Simulation summary

PET-MAD-S 1.6 (machine-learned potential) predicts that Ga₃Al₃P₄Sb₂ [Pmm2] has a heat of formation of -0.45 eV atom⁻¹.
DFT-HSE06 predicts that Nb₄Ti₂Mo₃ [P3̄m1] (remark: doubtful: it includes the strain energy of another functional's geometry) has a heat of formation of -0.02 eV atom⁻¹.
AM05 gives Sc₃C [R3̄c] (remark: doubtful: it includes the strain energy of another functional's geometry) a heat of formation of -0.25 eV atom⁻¹.
DFT (LDA) gives La₂PtNiB₂N₂ [P4̄m2] a heat of formation of -1.24 eV atom⁻¹.
DFT-r2SCAN predicts that Hf5Co [P4/mmm] has a heat of formation of -0.04 eV atom⁻¹.
rVV10 predicts that NaH₂N [P4̄2₁m] has a heat of formation of -0.40 eV atom⁻¹. When NaH2N (Fddd) is measured, the formation enthalpy is -124 kJ/mol, or -0.321 eV per atom (at 298 K, from a table of selected values).
optB88-vdW predicts that In3GaTeSe3 [Pm] has a heat of formation of -0.44 eV atom⁻¹.
BEEF-vdW predicts that Ag2CdSiSSe3 [Cm] has a heat of formation of -0.38 eV atom⁻¹.
WC gives double perovskite LiLa₂NbO₆ (remark: doubtful: it includes the strain energy of another functional's geometry) a heat of formation of -3.22 eV atom⁻¹.
r2SCAN+D3(BJ) gives ordered Hf₀.₂₅Zr₀.₇₅Br₂ [R3m] a heat of formation of -1.66 eV atom⁻¹.
DFT-HSE06 gives Ag₂Al₂S₃O [Pc] a heat of formation of -1.16 eV atom⁻¹.
PET-OMAD-S (machine-learned potential) predicts that CaCd2Zn2S5 [R3m] has a heat of formation of -0.90 eV atom⁻¹.
DFT-PBEsol gives Ti₃Mg₅ [Pmmm] a heat of formation of 0.19 eV atom⁻¹.
DFT-HSE06 gives ordered InAs₀.₅Sb₀.₅ [I4̄2d] a heat of formation of -0.28 eV atom⁻¹.
DFT-PBEsol gives RbBeAs [P6̄m2] a heat of formation of -0.34 eV atom⁻¹.
r2SCAN+rVV10 predicts that hexagonal tungsten disilicide [P6₂22] has a heat of formation of -0.26 eV atom⁻¹. Measurements on WSi2 (C11 tetragonal, I4/mmm) find a formation enthalpy of -22 kcal/mol.